Calculated properties

We ran r²SCAN on an Ir-for-Ta substitution in cubic Al1 Ba2 O6 Ta1 [Fm-3m, no. 225] (substitution level 1/4) and found that its lattice constant a is 7.957 Å, its mean distance from the doped site to its 6 nearest neighbours is 1.999 Å and its change in volume per atom is -0.618 %. We ran HSE06 on monoclinic Nb1 Ta6 [C2/m, no. 12] and found that its theoretical band gap is 0.00 eV. We ran PET-MAD-S 1.6 (machine-learned potential) on a neutral Au vacancy in Sc3Au2CuZn3 [P31m] (27-atom cell, from the pure elements) (remark: doubtful: it relaxed to a cell whose proportions differ from the given one's by over 8%) and found that its defect formation energy is 2.14 eV. We ran HSE06 on hexagonal C1 Cu1 N1 S1 [P63mc, no. 186] and found that its theoretical widest gap near the Fermi level is 3.495 eV and its theoretical gap between filled and empty levels is 3.495 eV. Experimentally, it has a band gap of 3.6 eV. We ran BEEF-vdW on an Al-for-Ga substitution (9-fold site) in tetragonal Ca1 Ga6 Ni1 [P4/mmm, no. 123] (substitution level 1/24) (remark: doubtful: it includes the strain energy of another functional's geometry) and found that its substitution energy is -0.14 eV. When monoclinic Ge2 Lu2 O7 [C2/m, no. 12] is calculated with r²SCAN, the theoretical band gap is 4.51 eV. When a Ga-for-Ta substitution in rhombohedral S2 Ta1 [R-3m, no. 166] (substitution level 1/8) is calculated with r2SCAN+D3(BJ), the density of states within about 0.4 eV of the Fermi level is 0.396 states/eV per atom. We ran HSE06 on Bi substituting for Ag in Co2AgS4 [I41/amd] (1 in 4) and found that its substitution energy is -0.22 eV. We ran HISS on the (010) surface of MnPt2Zn8 [Immm] (10.5 Å film) (remark: not the ground state) and found that its density of states within about 0.2 eV of the Fermi level is 0.244 states/eV per atom and its largest spin moment on one atom is 4.460 μB. When the (001) facet of tetragonal Ir2 Ni1 O6 [P42/mnm, no. 136] (4.6 Å thick film) is calculated with HSE06, the ionization potential is 5.45 eV. When the (010) surface of Fe3Si4 [C2/m] (9.0 Å film) is calculated with LDA (remark: doubtful), the work function is 4.91 eV. When a neutral Al-site vacancy (5-fold site) in tetragonal Al3 Ga1 La1 [I4mm, no. 107] (45-atom supercell) is calculated with HSE06, the density of states within about 0.4 eV of the Fermi level is 0.383 states/eV per atom. When hexagonal Co [P6/mmm, no. 191] is calculated with PBEsol+DMFT, the largest lasting moment of a d shell in the paramagnet is 0.806 μB, the largest instantaneous moment of a d shell is 1.615 μB and the mass enhancement of the quasiparticles is 2.309. When a two-dimensional crystal of monoclinic Te3 V2 [C2/m, no. 12] (layer count 2) is calculated with BEEF-vdW, the theoretical band gap is 0.00 eV. When the (10-10) facet of hexagonal Au2 Ga1 Mg1 [P63/mmc, no. 194] (11.4 Å thick film) is calculated with MGGAC, the density of states within about 0.2 eV of the Fermi level is 0.330 states/eV per atom. When the (100) facet of tetragonal Co1 Fe7 [I4/mmm, no. 139] (9.9 Å thick film) is calculated with HSE06, the theoretical band gap is 0.00 eV. We ran HSE06 on rhombohedral C4 N1 Ti8 [R-3m, no. 166] and found that its density of states within about 0.4 eV of the Fermi level is 0.308 states/eV per atom. We ran SevenNet-l3i5 (machine-learned potential) on hexagonal C1 Nb1 Sn1 V1 [P-6m2, no. 187] and found that its elastic constant C44 is 42.03 GPa, its Poisson's ratio (Hill average) is 0.372, its longitudinal speed of sound in a polycrystal is 5.525 km/s, its transverse speed of sound in a polycrystal is 2.491 km/s and its elastic Debye temperature is 341.2 K. We ran PET-OMat-S (machine-learned potential) on Cs2TeCl4Br2 [I4/mmm] (remark: without LO-TO splitting) and found that its top optical phonon is 256 cm⁻¹. We ran PBEsol on a C-for-P substitution in orthorhombic Fr1 Na2 P1 [Pmmn, no. 59] (substitution level 1/8) and found that its net spin moment of the cell is 1.074 μB and its largest spin moment on one atom is 0.780 μB. When monoclinic F6 Ge1 Te2 Zn3 [C2, no. 5] is calculated with PBEsol, the shear modulus (Hill average) is 19.85 GPa, the Young's modulus (Hill average) is 51.35 GPa and the Poisson's ratio (Hill average) is 0.293. When the (100) facet of tetragonal Hg4 Mg1 S1 Te4 [I-4m2, no. 119] (9.1 Å thick film) is calculated with PBEsol, the ionization potential is 5.14 eV. When a Na-for-Sr substitution in tetragonal Cr1 O6 Sr2 Ta1 [I4/m, no. 87] (substitution level 1/8) is calculated with r2SCAN+rVV10 (remark: not the ground state), the net spin moment of the cell is 11 μB and the largest spin moment on one atom is 2.320 μB. We ran MACE-MPA-0 (machine-learned potential) on Pd10ZnAg [C2/m] and found that its shear modulus (Hill average) is 43.91 GPa, its Young's modulus (Hill average) is 119.2 GPa, its highest zone-centre vibration of the computed cell is 201.3 cm⁻¹, its energy of mixing from Pd5Zn and Pd5Ag in the C2/m structure is -2.861 meV/atom, its Poisson's ratio (Hill average) is 0.357 and its longitudinal speed of sound in a polycrystal is 4.240 km/s. We ran SevenNet-l3i5 (machine-learned potential) on orthorhombic Pb4 S3 Se2 Sn1 [Imm2, no. 44] and found that its energy of formation is -0.52 eV per atom. We ran LDA on the (100) surface of Pt2PdB [Cmcm] (6.7 Å film) and found that its theoretical band gap is 0.00 eV. We ran SCAN+rVV10 on the (10-10) surface of CaPd2Sn [P63/mmc] (11.8 Å film) and found that its density of states within about 0.2 eV of the Fermi level is 0.536 states/eV per atom. We ran N12-SX on L12 TaRh3 [Pm-3m, no. 221] and found that its theoretical band gap is 0.00 eV. When orthorhombic Ag2 Hg1 I2 S1 [Cmc21, no. 36] is calculated with r²SCAN, the energy of formation is -0.37 eV per atom. We ran r²SCAN on hexagonal Co1 Ge1 Mn1 [P-62m, no. 189] (remark: doubtful: it relaxed to a cell whose proportions differ from the given one's by over 8%) and found that its lowest optical phonon at the zone centre (negative if imaginary) is 93.10 cm⁻¹. When monoclinic Ba1 Ca1 Co1 N2 [C2/m, no. 12] is calculated with PBEsol, the energy of formation is -0.62 eV per atom. When trigonal Au2 Pt7 [P-31m, no. 162] is calculated with PBEsol, the density of states within about 0.2 eV of the Fermi level is 1.338 states/eV per atom.